With SevenNet-l3i5 (machine-learned potential), we obtain for anatase TiO2 [I41/amd] a volume of 12 Å³ per atom. Experimentally, it has a volume of 11.37 Å³/atom (298 K, diffraction). With rev-vdW-DF2, we obtain for Sn₄SeS₃ [Pm] a volume of 25 Å³ per atom.